When Ti2NiPtGe2 (space group P-4m2) is calculated with PET-OMAD-S (machine-learned potential), the modulus of rigidity (Hill average) is 74.00 GPa, the Young's modulus (Voigt–Reuss–Hill average) is 191.1 GPa, the Γ-point frequency of the computational cell's topmost phonon branch is 309.1 1/cm, the VRH Poisson's ratio is 0.291, the longitudinal sound speed in the polycrystalline material is 5.413 km/s and the S-wave velocity of the polycrystalline material is 2.939 km/s. We ran r²SCAN on aluminium nitride (space group P4_2/mnm) (at 3 GPa) and found that its mean atomic volume is 10.6 A^3/atom. Measurements on AlN (P63mc) at ambient pressure find a volume of 10.43 Å³/atom (diffraction). When Zn4HgSe3Te2 (space group R3m) is calculated with Stillinger-Weber (force field), the mean atomic volume is 25.8 A^3/atom. When Au4Ti (space group I4/m) (+1.5% uniaxial strain along [100]) is calculated with r²SCAN, the density of states within about 0.2 eV of the Fermi energy is 0.626 states/eV per atom, the total energy per atom referenced to zero strain is 0.902 meV atom⁻¹ and the uniaxial stress σ (positive in tension) is 1.167 GPa. We ran r²SCAN on AlPdBaSi2 (space group I4mm) and found that its mean atomic volume is 20.8 A^3/atom. We ran r²SCAN on magnesium selenate (space group I-4) (-0.75% biaxial strain in the (001) plane) and found that its low-frequency dielectric constant is 3.6. When BaCsN3O6 (space group R3) is calculated with HSE06 (remark: without LO-TO splitting), the ω_max(Γ) is 1431 1/cm. When In3Al2GaSb6 (space group P31m) (+0.75% biaxial strain in the (0001) plane) is calculated with r²SCAN, the unit-cell edge length a is 7.815 Å, the lattice parameter c is 7.374 Å, the mass density is 5.103 g/cc, the average nearest-neighbor distance ⟨dNN⟩ is 2.719 Å, the shortest Al–neighbor distance in the first coordination shell is 2.679 Å and the maximum distance from Al to its first-shell neighbors is 2.737 Å.